{"formula": "carbon-doped GaAs with a dopant concentration of 10^19.6 cm⁻³, annealed at 475 °C after growth at 475 °C, an anion share of 0.7 and a hydrogen pressure of 10^−1 bar", "xc": "Our DFT code (r2SCAN)", "log₁₀ of the free-hole density nh in cm⁻³": 10.78, "dopant supersaturation [eV]": 1.83}
{"formula": "YPS4", "sg": "P-1", "case": "(001) surface", "xc": "r2SCAN+rVV10", "γ_surf [J/m2]": 0.12}
{"formula": "BiCa₂₆S₂₇", "sg": "I4/mmm", "xc": "r2SCAN", "remark": "the magnetic order is undecided", "net magnetization [μB per atom]": 0.02}
{"formula": "crystal of MoSe₂ grown at anion share 0.8 and a temperature of 900 °C, with tantalum doping of 10^20.7 per cm³", "xc": "VASP (PBEsol)", "remark": "in holes, at the solubility limit", "log₁₀(doping limit/cm⁻³)": 20.95}
{"formula": "AlIrCa", "sg": "Pnma", "xc": "PBE", "crystal density [g cm⁻³]": 7.32, "formation energy with respect to competing phases [meV atom⁻¹]": -30, "cohesive energy [eV atom⁻¹]": 4.89, "DOS at the Fermi level [per eV per atom]": 0.42}
{"formula": "Sc₃LuN₄", "sg": "R3̄m", "xc": "r2SCAN", "shear modulus G [GPa]": 163, "modulus of elasticity in tension [GPa]": 386}
{"formula": "InPd₂Ti₂", "sg": "P4/mbm", "xc": "r2SCAN", "remark": "the magnetic order is undecided", "max. atomic moment [μB]": 0.10, "net magnetization [T]": 0.00, "absolute value of the spin polarization at EF [%]": 0.0, "energy gain of the FM state over the most stable alternative spin configuration [meV per magnetic atom]": -3}
{"formula": "Ga₂₁In₁₅N₃₆:Hg (400 nm thick, background doping 1e18 cm⁻³)", "xc": "VASP (PBE+U)", "log10(τ_SRH) [s]": -6.20, "open-circuit voltage [V]": 1.51}
{"formula": "TlBF₄", "sg": "I4₁/amd", "experiment": "TlBF4 (Pnma): volume = 16.17 Å³/atom (diffraction)", "xc": "r2SCAN", "volume [Å³ per atom]": 15.1}
{"formula": "ZnIn2S4", "sg": "I-4", "xc": "r2SCAN+rVV10", "net magnetization [μB per atom]": 0.00}
{"formula": "Sn₃NbTi₄", "sg": "P3̄1m", "xc": "r2SCAN", "volume [Å³ per atom]": 19.3}
{"formula": "Al incorporated in Si(001) at ε = +1% under H exposure with Δμ(H) = −0.1 eV", "xc": "Our DFT code (r2SCAN)", "surface-clearing potential [eV]": -1.07, "mean surface stress τ [N/m]": 0.250, "separation from the nearest phase boundary [eV]": 0.082}
{"formula": "Ru₄LaCsGe₄", "sg": "P4/mmm", "xc": "PBE", "crystal density [g cm⁻³]": 7.06, "formation energy with respect to competing phases [meV atom⁻¹]": 82, "cohesive energy [eV atom⁻¹]": 5.05, "DOS at the Fermi level [per eV per atom]": 0.78}
{"formula": "CuAlS₂ (dopant: Zn, doping density: 10^17.2/cm³, growth: 600 °C at anion share 1 and Cu share 0.8)", "xc": "VASP (PBEsol)", "log₁₀(compensating charge density/cm⁻³)": 15.07, "dopant supersaturation [eV]": -0.637}
{"formula": "PdSr", "sg": "Pm3̄m", "xc": "r2SCAN+rVV10", "crystal density [g cm⁻³]": 6.48, "cohesive energy [eV atom⁻¹]": 3.71, "DOS at the Fermi level [per eV per atom]": 0.313}
{"formula": "PtCs₂As₂", "sg": "Cmcm", "xc": "r2SCAN", "ΔEf [eV atom⁻¹]": -0.65}
{"formula": "H/NC/SiH₃-functionalized 3C-SiC(111) (C face, 1/3 coverage each, ε = +2.2%)", "xc": "PBEsol", "grafting reaction energy [eV per site]": 0.355}
{"formula": "IrNiLa₂ (110) surface", "sg": "Fm3̄m", "case": "no spin", "xc": "r2SCAN", "γ_surf [J/m2]": 0.81}
{"formula": "Na₃ON₃", "sg": "I4/mcm", "xc": "r2SCAN", "crystal density [g cm⁻³]": 2.14, "formation energy with respect to competing phases [meV atom⁻¹]": 40, "cohesive energy [eV atom⁻¹]": 3.53}
{"formula": "ZnMgBaCl₆", "sg": "Pc", "xc": "r2SCAN+rVV10", "ΔEf [eV atom⁻¹]": -2.18}
{"formula": "SnCu₂Cl₄", "sg": "I422", "xc": "r2SCAN+rVV10", "net magnetization [μB per atom]": 0.00}
{"formula": "Cu₂KS₂ (101) surface", "sg": "I4/mmm", "xc": "PBE", "work function Φ [eV]": 4.97}
{"formula": "Σ = 5 (210) CSL boundary in Fe with S and Y segregants", "xc": "spin-polarised PBE", "EGB [J/m2]": -1.79, "grain-boundary segregation energy E_seg [eV per solute]": -1.93, "segregation energy for the most loosely bound solute [eV]": -1.84, "grain boundary excess volume per unit area [Å]": 2.00}
{"formula": "Co₂BaGeSi", "sg": "I4mm", "xc": "r2SCAN", "net magnetization [μB per atom]": 0.00}
{"formula": "MgTeO₄", "sg": "Cmmm", "xc": "r2SCAN+rVV10", "ΔEf [eV atom⁻¹]": -1.82}
{"formula": "2H-AlGaN₂ film 5 microns thick doped at 2.3 x 10^16 cm^-3", "xc": "PBEsol", "mixing energy relative to the binary end members [meV atom⁻¹]": 7.9}
{"formula": "Er₂(C₂O₄)(HPO₃)₂·4H₂O", "sg": "P1̄", "xc": "an optimally tuned hybrid (PBE-based)", "remark": "4f levels left out", "computed lowest direct band gap minus fundamental band gap from the optimally tuned hybrid [eV]": 0.05, "tuned amount of Fock exchange in the short range [%]": 42.5, "WF spread Ω for the orbital used to tune the hybrid [Å²]": 0.75}
{"formula": "ZrO2: monoclinic ZrO2 with 2 O, 1 Si and 1 H added, and 1 Zr removed, in charge state −1, structure 54f296", "xc": "Our DFT code (PBEsol)", "energy relative to the starting structure [eV]": 0.37}
{"formula": "Rh7Zn4P6", "sg": "Im-3m", "case": "(211) surface", "xc": "RPBE", "adsorption energy of atomic carbon at the GGA-RPBE level [eV]": 2.81, "CH₃ adsorption energy (RPBE) [eV]": 0.54, "RPBE adsorption energy difference ΔE_C − ΔE_CH₃ [eV]": 2.27}
{"formula": "ZnTe with 20% CdTe, doped with 10^18.9 cm⁻³ Li, grown at 950 °C with anion share 1", "xc": "HSE (33% exact exchange) defect energies in mass action", "log₁₀ of the free-hole density nh in cm⁻³": 18.88, "dopant supersaturation [eV]": -0.436}
{"formula": "GaN: GaN with 1 C and 1 O added, and 1 N removed, in charge state +2, structure 170041", "xc": "Our DFT code (PBEsol)", "energy relative to the starting structure [eV]": -1.30}
{"formula": "CdI (100) surface", "sg": "C2/m", "xc": "r2SCAN+D4", "ionization potential (IP) [eV]": 5.35}